Calculated properties

| formula | space group | case | expt. | method | remark | result |
|---|---|---|---|---|---|---|
| Ge3Si3N8 | R3 | - | - | AM05 | - | average electron effective mass 0.37 m_0 |
| Ga2TeSe | P-3m1 | at 8 GPa | - | HSE06+D3 | - | cell volume per atom 23.3 Å3/atom |
| neptunium disilicide | C2/c | +1.5% biaxial strain in the (001) plane | - | DFT-PBEsol | - | cell volume per atom 17.9 Å3/atom |
| Ca$_2$PtO$_4$ | Cmmm | - | - | hybrid DFT (HSE06) | - | calculated E$_{gap}$ 3.13 eV |
| Mg2YPO6 | R3 | - | - | DFT-PBEsol | - | ΔH$_f$ -2.68 eV per atom |
| WFe$_2$Ni | P4/mmm | +0.8% biaxial strain in the (001) plane | - | DFT-PBEsol | - | density of electronic states g(E) within roughly 0.2 eV on either side of the Fermi level 0.917 states/eV per atom; average band velocity magnitude at E$_F$ 2.418 10⁵ m/s; spin polarization P close to the Fermi level -29.64 %; maximum atom-resolved spin moment 0.981 Bohr magnetons; orbital part of the moment on the most strongly magnetic element 0.034 Bohr magnetons; energy difference ΔE with respect to the unstrained lattice 1.614 meV atom⁻¹ |
| Co$_5$Ge | P$\bar{3}$m1 | at 10 GPa | - | hybrid DFT (HSE06) | - | calculated E$_{gap}$ 0.00 eV |
| Cu$_4$Al$_2$InBS$_8$ | C2 | -1% biaxial strain in the (001) plane | - | hybrid DFT (HSE06) | - | calculated E$_{gap}$ 2.67 eV |
| TiNi$_2$Al | Fm$\bar{3}$m | +1.6% biaxial strain in the (001) plane | - | DFT-PBEsol | - | cell volume per atom 12.5 Å3/atom |
| Nb2MoO8 | Cmm2 | +3% biaxial strain in the (001) plane | - | SCAN | doubtful | average electron effective mass 2.55 m_0 |
| Cu$_2$SnP$_2$ | P$\bar{3}$m1 | - | - | DFT (r2SCAN) | - | cell length a 3.823 Å; lattice parameter c 6.623 Å; mass density 6.095 g/cm3; mean nearest-neighbour (NN) spacing 2.396 Å |
| LiZrPd2 | P63/mmc | - | - | r²SCAN+SOC | - | ΔH$_f$ -0.60 eV per atom |
| GaB$_3$N$_2$P$_2$ | - | two-dimensional (2D) nanosheet, -2% uniaxial strain in its plane, at right angles to a shortest lattice vector | - | DFT (LDA) | doubtful: the cell may not be fully relaxed | E$_{vac}$ − E$_{CBM}$ 3.89 eV |
| PtPd$_3$Ni$_4$ | I4/mmm | - | - | EAM (force field) | - | frequency of the lowest Γ-point optical mode (negative values denote imaginary frequencies) 95.01 cm⁻¹ |
| copper(I) ferrite | P6$_3$/mmc | spins parallel | CuFeO2 (R-3m): band gap 1.15 eV (optical) | LDA (VWN) | - | calculated E$_{gap}$ 0.00 eV |
| Mg$_4$HgPbSe$_4$Te$_2$ | Cm | -3% biaxial strain in the (010) plane | - | rSCAN | - | calculated direct band gap 1.755 eV |